Lattice constant a, by material and method

RbPrS2 (R-3m). In the lab it is 4.222 Å (α-NaFeO2 type, X-ray diffraction). Calculations give 4.149 Å with PBEsol.

ZnSc2Se4 (Fd-3m). In the lab it is 10.942 Å (powder XRD). Calculations give 10.9 Å with PBEsol, 11.01 Å with r2SCAN and 11.07 Å with PBE.

MgYCu (P-62m). Experiment gives 7.445 Å. Calculations give 7.469 Å with r2SCAN.

Fe3S4 (Fd-3m). In the lab it is 9.875 Å (greigite). Calculations give 9.478 Å with PBE.

defect pyrochlore AgSbO3. In the lab it is 10.244 Å (298 K, diffraction), 10.32 Å (pyrochlore type, X-ray powder diffraction) and 10.25 Å. Calculations give 10.29 Å with PBEsol, 10.32 Å with vdW-DF-cx, 10.43 Å with PBE, 10.39 Å with LAK, 10.18 Å with LDA, 10.29 Å with PBE0, 10.29 Å with r2SCAN and 10.2 Å with HSEsol.

Ti8C5 (R-3m). In the lab it is 6.115 Å (trigonal ordered). Calculations give 6.075 Å with PBEsol, 6.127 Å with r2SCAN and 6.134 Å with PBE.

Er2CoGa8 (P4/mmm). Experiment gives 4.195 Å (Ho2CoGa8 type). Calculations give 4.222 Å with PBE.

Rb2LiScCl6 (Fm-3m). Experiment gives 10.107 Å (elpasolite (cubic K2NaAlF6 type), powder X-ray diffraction). Calculations give 10.16 Å with HSE06.

Cs2In3 (I4/mmm). Experiment gives 6.91 Å (diffraction). Calculations give 6.933 Å with PBEsol.

Pt3In2 (P63/mmc). Experiment gives 5.576 Å (hexagonal Pt3Tl2 type, 300 K, x-ray powder diffraction). Calculations give 5.576 Å with PBEsol and 5.612 Å with r2SCAN.

Na3As-type Rb3Sb. Measurements give 6.29 Å (Na3As type), 6.28 Å (powder, X-ray diffraction) and 6.283 Å (Na3As type). Calculations give 6.288 Å with PBEsol and 6.37 Å with r2SCAN.

Ruddlesden–Popper Li2SrTa2O7 (I4/mmm). Experiment gives 3.95 Å (diffraction). Calculations give 3.948 Å with r2SCAN, 3.947 Å with PBEsol and 3.974 Å with PBE.